Calculated properties

Within hybrid DFT (HSE06), 4H-Ge (P63/mmc) (-0.8% uniaxial strain along [11-20]) is found to have a volume of 23 Å3/atom. In experiments on unstrained Ge (Fd-3m), the volume is 22.63 Å³/atom (298 K, diffraction).